{"formula": "orthorhombic CuPtRuTi", "sg": "Pmmm", "xc": "DFT (r2SCAN)", "lattice constant a [Å]": 3.498, "lattice constant b [Å]": 3.876, "lattice constant c [Å]": 4.065, "density [g/cm³]": 12.28, "mean distance to the nearest neighbour [Å]": 2.611}
{"formula": "orthorhombic Al₂AgCuCo₄", "sg": "Cmmm", "xc": "DFT (r2SCAN)", "lattice constant a [Å]": 5.271, "lattice constant c [Å]": 5.328, "density [g/cm³]": 7.585, "mean distance to the nearest neighbour [Å]": 2.559, "shortest distance from Al to its first shell of neighbours [Å]": 2.560, "longest distance from Al to its first shell of neighbours [Å]": 2.664}
{"formula": "monoclinic CaO₂", "sg": "C2/c", "experiment": "CaO2 (I4/mmm): density 3.23 g/cm³", "xc": "DFT (r2SCAN)", "lattice constant a [Å]": 7.086, "lattice constant b [Å]": 3.557, "lattice constant c [Å]": 6.690, "density [g/cm³]": 3.242, "mean distance to the nearest neighbour [Å]": 1.789, "β of the conventional cell [°]": 118.9}
{"formula": "rhombohedral RuNaF₆", "sg": "R3̄", "case": "(0001) in-plane biaxial strain of +0.5%", "experiment": "unstrained RuNaF6 (R-3): a = 5.31, c = 14.77 Å (powder XRD)", "xc": "DFT (r2SCAN)", "lattice constant a [Å]": 5.257, "lattice constant c [Å]": 14.68, "density [g/cm³]": 3.376, "mean distance to the nearest neighbour [Å]": 1.919, "shortest distance from Ru to its first shell of neighbours [Å]": 1.867, "longest distance from Ru to its first shell of neighbours [Å]": 1.867}
{"formula": "tetragonal PbCsBr₃", "sg": "I4/mcm", "experiment": "PbCsBr3 (orthorhombic, Pnma): density 4.87 g/cm³ (300 K)", "xc": "hybrid DFT (HSE06)", "lattice constant a [Å]": 8.270, "lattice constant c [Å]": 12.07, "density [g/cm³]": 4.666, "mean distance to the nearest neighbour [Å]": 3.157}
{"formula": "rhombohedral Ba₄N₂HI", "sg": "R3̄m", "case": "uniaxially strained by +0.75% along [0001]", "xc": "DFT (r2SCAN)", "lattice constant a [Å]": 4.109, "lattice constant c [Å]": 45.99, "density [g/cm³]": 5.224, "mean distance to the nearest neighbour [Å]": 2.934, "shortest distance from I to its first shell of neighbours [Å]": 3.650, "longest distance from I to its first shell of neighbours [Å]": 3.650}
{"formula": "AlB2N3", "sg": "Cm", "case": "at 10 GPa", "xc": "r²SCAN+rVV10", "lattice constant a [Å]": 5.557, "lattice constant b [Å]": 2.607, "lattice constant c [Å]": 6.849, "density [g/cm³]": 3.075, "mean distance to the nearest neighbour [Å]": 1.522, "shortest distance from B to its first shell of neighbours [Å]": 1.462}
{"formula": "monoclinic Ru₂NbTi", "sg": "C2/m", "xc": "DFT (r2SCAN)", "lattice constant a [Å]": 6.229, "lattice constant b [Å]": 6.231, "lattice constant c [Å]": 3.115, "density [g/cm³]": 9.421, "mean distance to the nearest neighbour [Å]": 2.697, "mean distance from Nb to its 8 nearest neighbours [Å]": 2.698}
{"formula": "2H-WS₂", "experiment": "a = 3.154 Å (2H), density 7.5 g/cm³ (C7)", "xc": "r²SCAN+D3(BJ)", "lattice constant a [Å]": 3.169, "lattice constant c [Å]": 12.40, "density [g/cm³]": 7.640, "mean distance to the nearest neighbour [Å]": 2.405, "shortest distance from W to its first shell of neighbours [Å]": 2.405, "longest distance from W to its first shell of neighbours [Å]": 2.405}
{"formula": "tetragonal B₂NP", "sg": "P4̄m2", "case": "at 4 gigapascals", "xc": "hybrid DFT (HSE06)", "lattice constant a [Å]": 2.868, "lattice constant c [Å]": 4.106, "density [g/cm³]": 3.274, "mean distance to the nearest neighbour [Å]": 1.717, "shortest distance from P to its first shell of neighbours [Å]": 1.875, "longest distance from P to its first shell of neighbours [Å]": 1.875}
{"formula": "orthorhombic TaHf₃N₄", "sg": "Pmm2", "case": "uniaxially strained by +2.25% along [100]", "xc": "DFT (r2SCAN)", "lattice constant a [Å]": 3.163, "lattice constant b [Å]": 5.431, "lattice constant c [Å]": 5.339, "density [g/cm³]": 13.98, "mean distance to the nearest neighbour [Å]": 2.227, "shortest distance from Hf to its first shell of neighbours [Å]": 2.233}
{"formula": "MgCN2", "sg": "R-3m", "experiment": "a = 3.273, c = 14.128 Å (powder X-ray diffraction)", "xc": "DFT (r2SCAN)", "lattice constant a [Å]": 3.255, "lattice constant c [Å]": 14.13, "density [g/cm³]": 2.472, "mean distance to the nearest neighbour [Å]": 1.467, "shortest distance from Mg to its first shell of neighbours [Å]": 2.192, "longest distance from Mg to its first shell of neighbours [Å]": 2.192}
{"formula": "Al2NP", "sg": "Cm", "xc": "DFT (r2SCAN)", "lattice constant a [Å]": 11.42, "lattice constant b [Å]": 3.460, "lattice constant c [Å]": 6.050, "density [g/cm³]": 2.800, "mean distance to the nearest neighbour [Å]": 2.019, "β of the conventional cell [°]": 100.9}
{"formula": "rhombohedral Al₃CuTi₂", "sg": "R3̄m", "xc": "DFT (r2SCAN)", "lattice constant a [Å]": 5.152, "lattice constant c [Å]": 11.84, "density [g/cm³]": 4.395, "mean distance to the nearest neighbour [Å]": 2.604, "mean distance from Ti to its 16 nearest neighbours [Å]": 2.993}
{"formula": "wurtzite ZnO", "sg": "P63mc", "case": "+1% uniaxial strain along [11-20]", "experiment": "unstrained ZnO (P63mc): a = 3.249 Å; unstrained ZnO (wurtzite, P63mc): density 5.67 g/cm³ (300 K)", "xc": "DFT (r2SCAN)", "lattice constant a [Å]": 3.232, "lattice constant c [Å]": 5.197, "density [g/cm³]": 5.707, "mean distance to the nearest neighbour [Å]": 1.972, "shortest distance from Zn to its first shell of neighbours [Å]": 1.972, "longest distance from Zn to its first shell of neighbours [Å]": 1.980}
{"formula": "rhombohedral ordered Mg₀.₇₅Zn₀.₂₅O", "sg": "R3̄m", "xc": "DFT-PBEsol", "lattice constant a [Å]": 2.992, "lattice constant c [Å]": 29.22, "density [g/cm³]": 4.449, "mean distance to the nearest neighbour [Å]": 2.106}
{"formula": "ZnSnSb2", "sg": "I-42d", "experiment": "a = 6.273, c = 12.546 Å (chalcopyrite, 298 K), density 5.752 g/cm³ (chalcopyrite, X-ray)", "xc": "DFT (r2SCAN)", "lattice constant a [Å]": 6.312, "lattice constant c [Å]": 12.67, "density [g/cm³]": 5.626, "mean distance to the nearest neighbour [Å]": 2.693, "mean distance from Sn to its 4 nearest neighbours [Å]": 2.834}
{"formula": "rhombohedral AuCa₂O₂Br", "sg": "R3̄m", "xc": "DFT (r2SCAN)", "lattice constant a [Å]": 3.810, "lattice constant c [Å]": 28.59, "density [g/cm³]": 5.391, "mean distance to the nearest neighbour [Å]": 2.283}
{"formula": "triclinic GaB₄As₃PSb", "sg": "P1", "case": "uniaxially strained by -2.4% along [100]", "xc": "DFT (r2SCAN)", "lattice constant a [Å]": 4.902, "lattice constant b [Å]": 6.108, "lattice constant c [Å]": 6.121, "density [g/cm³]": 5.279, "mean distance to the nearest neighbour [Å]": 2.081, "shortest distance from B to its first shell of neighbours [Å]": 1.978}
{"formula": "orthorhombic ordered Mg₀.₂Hg₀.₈Se₀.₂Te₀.₈", "sg": "Imm2", "xc": "DFT (r2SCAN)", "lattice constant a [Å]": 4.585, "lattice constant b [Å]": 4.595, "lattice constant c [Å]": 31.98, "density [g/cm³]": 6.980, "mean distance to the nearest neighbour [Å]": 2.774}
{"formula": "tetragonal Al₃Pt₂Ru", "sg": "P4/mmm", "xc": "DFT (r2SCAN)", "lattice constant a [Å]": 3.094, "lattice constant c [Å]": 8.721, "density [g/cm³]": 11.38, "mean distance to the nearest neighbour [Å]": 2.599, "mean distance from Ru to its 14 nearest neighbours [Å]": 2.776}
{"formula": "cubic Li₂O", "sg": "Fm3̄m", "experiment": "a = 4.611 Å (anti-fluorite, 298 K), density 2.013 g/cm³ (CaF2 type)", "xc": "DFT-PBEsol", "lattice constant a [Å]": 4.586, "density [g/cm³]": 2.058, "mean distance to the nearest neighbour [Å]": 1.986, "shortest distance from Li to its first shell of neighbours [Å]": 1.986, "longest distance from Li to its first shell of neighbours [Å]": 1.986}
{"formula": "LuCuO2", "sg": "R-3m", "case": "+2% biaxial strain in the (10-10) plane", "xc": "hybrid DFT (HSE06)", "lattice constant a [Å]": 3.424, "lattice constant c [Å]": 17.48, "density [g/cm³]": 7.468, "mean distance to the nearest neighbour [Å]": 1.949, "shortest distance from Cu to its first shell of neighbours [Å]": 1.852, "longest distance from Cu to its first shell of neighbours [Å]": 1.852}
{"formula": "hexagonal LiO", "case": "(0001) in-plane biaxial strain of -0.8%", "experiment": "unstrained LiO (P63/mmc): density 2.297 g/cm³; unstrained LiO (P63/mmc): a = 3.164, c = 7.724 Å (diffraction)", "xc": "DFT (r2SCAN)", "lattice constant a [Å]": 3.080, "lattice constant c [Å]": 7.590, "density [g/cm³]": 2.443, "mean distance to the nearest neighbour [Å]": 1.780, "shortest distance from O to its first shell of neighbours [Å]": 1.537, "longest distance from O to its first shell of neighbours [Å]": 1.537}